At the HISS+SOC level, GeNbTa (Fmmm, no. 69) shows a theoretical VBM–CBM gap of 0.0 eV.

At the v2-sregTM level, delafossite CoO2Pt ((0001) plane strained biaxially by +2.4%) shows a theoretical VBM–CBM gap of 0.0 eV. As measured, unstrained CoO2Pt (delafossite 3R, R-3m) has a band gap of 0 eV (metallic, no gap).

At the sX-LDA level, GaInSSe (P6_3mc, no. 186) shows a theoretical VBM–CBM gap of 1.1 eV.

According to DFT-HSE06, Al5NiRh4 (P4/m, no. 83) has a theoretical VBM–CBM gap of 0.0 eV.